Crystal & Space group & System & Method & Remark & Result & observed \\
\hline
CuFeY3 & P63/m & - & LDA (VWN) & - & magnetic moment 0.00 μB/atom & - \\
GeO8Si2Sn & Pm & neutral missing O atom (v_O) (site 7 of 8), simulation box of 48 atoms & r2SCAN meta-GGA & - & mean outward shift of the defect site's first shell of neighbours -0.043 Å; largest shift of a host atom 0.198 Å & - \\
F2Fe2O8STe & C2 & - & DFT (PBEsol) & not the ground state; doubtful & electron effective mass 2.94 m_e & - \\
C3HfNbTa & I4mm & Nb-site Ti (Ti_Nb), substitution level 1/5 & r2SCAN meta-GGA & - & substitution energy -0.82 eV & - \\
HfGeZrTiO8 & I-4 & - & DFT (PBEsol) & - & bulk modulus 222 GPa & - \\
Mo4S7Se & P3m1 & - & SevenNet-0+D3(BJ) (machine-learned potential) & - & bulk modulus 59 GPa & - \\
(010) AgHfRbTe3 surface & P21/m & 4.2 Å thin film & DFT (PBE) & - & electron affinity 3.72 eV & - \\
ZrP2 & Pnma & (010) surface, 5.2 Å film & PET-MAD-S 1.6 (machine-learned potential) & - & surface energy 1.22 J/m2 & - \\
coccinite (HgI2) & - & isolated sheet, 3 ML & PET-OMat-S+D3(BJ) (machine-learned potential) & - & cleavage energy 0.24 J/m2 & - \\
GeSiO4 & P21/c & - & DFT (PBE) & - & shortest distance between two atoms 1.765 Å & - \\
sulvanite-type Cu3Se4Ta & P-43m & neutral missing Se atom (v_Se), 32-atom cell, chemical potentials of the pure elements & DFT (PBE) & - & formation energy 3.65 eV & - \\
Janus SSeSn & - & isolated sheet, 3 ML & r2SCAN+rVV10 & - & electron effective mass 0.35 m_e & - \\
C4Hf2MoSi & P3m1 & Hf-site Ta (Ta_Hf) (site 1 of 2), substitution level 1/8 & DFT-LDA & doubtful: it includes the strain energy of another functional's geometry & substitution energy 0.42 eV & - \\
Al2PAs & Cm & Te substituting for As, under -3.6% of biaxial strain in the (11-20) plane ({110} on the underlying cubic axes), 25% Te & DFT (PBEsol) & - & lattice constant a 6.581 Å; lattice constant b 4.151 Å; lattice constant c 6.583 Å; mean distance from the doped site to its 4 nearest neighbours 2.638 Å; change in volume per atom 2.542 % & - \\
AlGaSb2 & R3m & Sb-site Se (Se_Sb) (next to 3 Al and 1 Ga), substitution level 1/14 & DFT (PBE) & - & lattice constant a 4.383 Å; lattice constant c 21.69 Å; mean distance from the doped site to its 4 nearest neighbours 2.650 Å; change in volume per atom -0.118 % & - \\
monoclinic GeAs & C2/m & sheet, 2 layers & rev-vdW-DF2 & - & electron effective mass 0.13 m_e & - \\
(110) cubic CdF2 surface & - & 9.5 Å thin film & PBE0@PBE & - & electron affinity 3.63 eV & CdF2 (fluorite, Fm-3m): electron affinity = 4 eV (single crystal, photoemission yield) \\
BrCl4Na5 & C2/m & - & HSE06+D3(BJ) & - & theoretical widest gap near the Fermi level 5.588 eV; theoretical gap between filled and empty levels 5.588 eV & - \\
(11-20) w-BN surface & - & 6.4 Å thin film & DFT-LDA & - & mean distance to the nearest neighbour 1.481 Å; distance between the film's outermost nuclei 4.970 Å; shortest distance between two atoms 1.404 Å & - \\
BiSbTe3 & C2/m & sheet, 1 layer & PBE0@PBE & - & theoretical band gap 1.78 eV & - \\
MgCd2Te3 & P3m1 & (11-20) surface, 4.7 Å film & MACE-MPA-0 (machine-learned potential) & - & surface energy 0.19 J/m2 & - \\
BrPPt & P3m1 & - & DFT-LDA & doubtful: it includes the strain energy of another functional's geometry & formation energy -0.38 eV/atom & - \\
(10-10) SSn3Te2 surface & P-3m1 & 7.5 Å thin film & MACE-MPA-0 (machine-learned potential) & - & surface energy 0.23 J/m2 & - \\
N4Nb3Ta & Imm2 & Nb-site Bi (Bi_Nb) (site 2 of 2), Bi doping level: 16.7% & optB88-vdW & doubtful: the average over energy may be far from the value at the Fermi level itself, and can even change the other way & density of states within about 0.4 eV of the Fermi level 0.247 states/eV per atom & - \\
(110) zinc-blende CdS surface & F-43m & 16.8 Å thin film & DFT (PBE) & - & electron affinity 4.62 eV & CdS (P63mc): electron affinity = 4.5 eV (approximate value) \\
(110) CuPt surface & P4/mmm & 3.9 Å thin film & MEAM (force field) & - & surface energy 1.98 J/m2 & - \\
O2Zr & - & (100) slab, approx. thickness 10 Å, S instead of the outermost O & HSE06@PBE & - & electron affinity 4.66 eV & - \\
CuSe2 & Pnnm & - & DFT (PBEsol) & - & lattice constant a 4.971 Å; lattice constant b 6.109 Å; lattice constant c 3.727 Å & a = 5.025, b = 6.194, c = 3.745 Å (diffraction, on the paper's own axes) \\
zinc-blende AlP & F-43m & neutral missing Al atom (v_Al), P-rich limit, 32-atom supercell & DFT-LDA & doubtful: it includes the strain energy of another functional's geometry & formation energy 4.24 eV & - \\
YAuGe & P63mc & (11-20) surface, 8.9 Å film & DFT (PBE) & - & work function 3.83 eV & - \\
BiI2LaO2 & - & isolated sheet & DFT (PBE) & - & theoretical widest gap near the Fermi level 1.616 eV; theoretical gap between filled and empty levels 1.616 eV & - \\
As3Ga2In2P & C2 & - & DFT (PBE) & - & mean distance from As to its 4 nearest neighbours 2.579 Å & - \\